According to r²SCAN+rVV10, Li2Mn2PN [P4mm] has a largest atomic moment of 3.44 μB, a magnetisation of 0.00 T and a lead of parallel spins over the best other order of -610 meV per magnetic atom.

At the DD-RSH-CAM with spin-orbit coupling level, demicheleite-(I) (BiSI) [Pnma] shows a theoretical excess of the least direct gap over the band gap by DD-RSH-CAM of 0.04 eV.

According to r²SCAN, RhPSe [R3] has a volume of 17 Å³/atom.

At the scattering in proportion to the density of states in r²SCAN with spin-orbit coupling level, chalcopyrite CuGaTe2 [I-42d] (temperature: 300, doping: 20) shows a Seebeck coefficient with 10²⁰ electrons per cm³ at 300 K, with scattering in proportion to the density of states of -10 μV/K and a Seebeck coefficient with 10²⁰ holes per cm³ at 300 K, with scattering in proportion to the density of states of 46 μV/K.

According to HSE, Ca6Ti6GeF40 [C2/m] has a theoretical least direct gap of 6.64 eV and a density of 2.32 g/cm³.

According to r²SCAN, Li3LuF6 [R-3] has a volume of 11 Å³/atom.

According to r²SCAN, YBiThO6 [Imm2] has a magnetic moment of 0.0 μB/atom.

At the r²SCAN level, BaCr3O6 [C2/m] (remark: the magnetic order is undecided) shows a magnetic moment of 0.0 μB/atom.

According to r²SCAN+rVV10, PtSeS [Pca21] has a density of 7.91 g/cm³, an energy above competing phases of 115 meV/atom and a cohesive energy of 4.30 eV/atom.

According to r²SCAN+rVV10, 1T-LiVS2 has a formation energy of -1.4 eV/atom.

At the GGA-PBE level, TaNiP [Pnma] shows a volume of 13 Å³/atom.

At the r²SCAN level, Li2NiFeO4 [P21] shows a largest atomic moment of 3.49 μB, a magnetisation of 0.00 T and a lead of parallel spins over the best other order of -284 meV per magnetic atom.

At the r²SCAN level, LaAlGe [I41md] shows a shear modulus of 53 GPa and a Young's modulus of 130 GPa.

At the GGA-PBE level, KFeF4 [Pmm2] shows a volume of 16 Å³/atom. In experiments on KFeF4 (Pmn21), the volume is 15.11 Å³/atom (diffraction).

According to r²SCANh, Mg5SeS4 [R-3m] has a formation energy of -1.7 eV/atom.

According to r²SCAN, Nd2PdGe6 [Amm2] has a formation energy of -0.6 eV/atom.

According to HSE, elpasolite K2NaAlH6 has a theoretical band gap of 3.5 eV.

At the the RPA on formation and cohesion (on PBEsol's orbitals) level, LaIr3B2 [P6/mmm] shows a formation energy by the RPA of -0.63 eV per atom.

According to r²SCAN, NaAuS2 [P-421m] has a volume of 22 Å³/atom.

At the HSE level, SrMg2N2 [P-3m1] shows a theoretical band gap of 2.9 eV.

At the r²SCAN+rVV10 level, Tl2ReI6 [Fm-3m] shows a formation energy of -0.3 eV/atom.

According to r²SCAN+rVV10, PbHgO [P4/nmm] has a volume of 23 Å³/atom.

At the r²SCAN level, LiGaSiO4 [I-4] shows a volume of 12 Å³/atom. Experiment gives LiGaSiO4 (R3) a volume of 11.64 Å³/atom (diffraction).

At the r²SCAN+U level, BaMoO3 [Fm-3m] shows a formation energy of -2.6 eV/atom. In experiments on BaMoO3 (Pm-3m), the formation enthalpy is -1234 kJ/mol.